First-principles data

- Cu$_4$Ag$_2$Ni (space group I4mm), at 4 gigapascals: EAM (force field) (remark: doubtful: it relaxed to a cell whose proportions differ from the given one's by over 8%) volume 13.1 Å³/atom
- CrMg$_2$SO$_8$ (space group Amm2): PBE+U calculated E$_g$ (direct) 2.745 eV
- ZnMnAsF (space group P3m1), at 6 gigapascals: HSEsol largest local magnetic moment (spin contribution) 4.220 μ_B
- PtSnS$_4$ (space group C2/m): r2SCAN+rVV10 electron effective mass 0.44 m_e
- CdPbSeTe (space group R3m): PBE+D3(BJ) D$_{calc}$ 6.195 g/cm³, ⟨d$_{NN}$⟩ 2.809 Å, unit-cell parameter a 4.516 Å, length of lattice vector c 23.96 Å
- ZrSiC$_2$ (space group R3m): DFT-PBEsol D$_{calc}$ 4.521 g/cm³, ⟨d$_{NN}$⟩ 1.971 Å, unit-cell parameter a 3.287 Å, length of lattice vector c 16.88 Å, average nearest-neighbor distance at the 4-coordinate Zr site 2.144 Å
- alpha-cristobalite germanium dioxide: MACE-MPA-0 (machine-learned potential) volume 16.1 Å³/atom; vs experiment: GeO2 (P42/mnm): volume = 9.21 Å³/atom (diffraction)
- Nb$_3$Sr$_2$BaO$_9$ (space group P4/mmm): optB88-vdW (remark: doubtful) DOS near E$_F$ (about ±0.4 eV) 0.236 states/eV per atom
- Pb2MnO4 (space group Fmmm): DFT-PBEsol formation energy from the elements -1.39 eV/atom
- Na$_4$SiGeO$_6$ (space group Cm), at 3 gigapascals: PBEsol0 calculated E$_g$ (direct) 6.093 eV
- Ta$_3$W$_2$ (space group Fmmm), at the lattice parameters of W$_2$Mo$_3$: PET-OMAD-S (machine-learned potential) (remark: without LO-TO splitting) top zone-centre optical mode 219 cm-1
- CuVCl$_2$F (space group C2/m), at 3 gigapascals: DFT-PBEsol (remark: doubtful: it relaxed to a cell whose proportions differ from the given one's by over 8%) calculated energy gap 0.28 eV
- strontium cerate (SrCeO$_3$) (space group P3m1), biaxially strained by -3% in the (0001) plane: DFT-PBE low-frequency dielectric constant 22.6
- InCsO$_2$ (space group P6$_3$/mmc): DFT-PBEsol (remark: without LO-TO splitting) top zone-centre optical mode 464 cm-1
- Ag6NBr3 (space group Fm-3m): PET-OMat-S (machine-learned potential) (remark: without LO-TO splitting) top zone-centre optical mode 440 cm-1
- sodium bismuth sulfide (NaBiS$_2$) (space group R$\bar{3}$m): DFT-PBEsol D$_{calc}$ 5.242 g/cm³, ⟨d$_{NN}$⟩ 2.841 Å, unit-cell parameter a 4.013 Å, length of lattice vector c 20.17 Å, average nearest-neighbor distance at the 6-coordinate Bi site 2.819 Å
- Zr$_2$CN (space group R$\bar{3}$m): DFT-r2SCAN DOS near E$_F$ (about ±0.4 eV) 0.237 states/eV per atom
- GaB3N2P2 (space group Imm2): r2SCAN+D3(BJ) calculated E$_g$ (direct) 2.029 eV
- SiGe$_5$N$_8$ (space group Pm), biaxially strained by -0.8% in the (001) plane: SevenNet-l3i5+D3(BJ) (machine-learned potential) elastic strain energy 1.558 meV/atom, average of the two in-plane principal stresses (tension taken as positive) -2.592 GPa
- Al$_4$P$_3$As (space group Cm), -3.6% strain applied along the [010] axis: GLLB-SC electron effective mass 0.33 m_e
- lead telluride (PbTe) (space group P6$_3$/mmc): rSCAN (remark: doubtful: it includes the strain energy of another functional's geometry) relative energy (rocksalt phase = 0) 118.2 meV/atom
- Sn$_4$Ge$_2$Se$_3$Te$_3$ (space group P3m1): DFT-PBEsol volume 27.0 Å³/atom
- NbHfGe$_2$O$_8$ (space group I$\bar{4}$m2): DFT-r2SCAN (remark: doubtful: it includes the strain energy of another functional's geometry) formation energy from the elements -2.44 eV/atom
- Ga$_5$InP$_3$As$_3$ (space group P3m1), at 4.5 gigapascals: PET-OMat-S+D3(BJ) (machine-learned potential) volume 21.2 Å³/atom
- orthorhombic MnNi3C3 (space group Pnma): DFT-PBE formation energy from the elements 0.44 eV/atom
- LuGa$_3$O$_6$ (space group R3): MACE-MPA-0 (machine-learned potential) formation energy from the elements -2.41 eV/atom
- ScAs (space group F-43m): B3LYP calculated energy gap 2.86 eV; vs experiment: ScAs (Fm-3m): band gap = 0 eV (metallic, no gap)
- GaInPAs (space group P3m1), biaxially strained by -1.2% in the (0001) plane: PET-OMAD-S (machine-learned potential) (remark: without LO-TO splitting) top zone-centre optical mode 313 cm-1
- Cd$_6$S$_5$Se (space group P3m1): DFT (LDA) harmonic average of the effective mass of holes over crystal directions 0.292 m_e
- wurtzite aluminum nitride, -2% strain applied along the [0001] axis: DFT-PBE volume 10.5 Å³/atom; vs experiment: unstrained AlN (P63mc): volume = 10.43 Å³/atom (diffraction)
- tetragonal NdRh2As2 (space group P4/nmm): DFT-PBE unit-cell parameter a 4.288 Å, length of lattice vector c 10.07 Å, D$_{calc}$ 8.970 g/cm³, ⟨d$_{NN}$⟩ 2.628 Å
- mercury (Hg) (space group C2/m): MACE-MPA-0 (machine-learned potential) ΔE (vs. P6/mmm phase) -5.03 meV/atom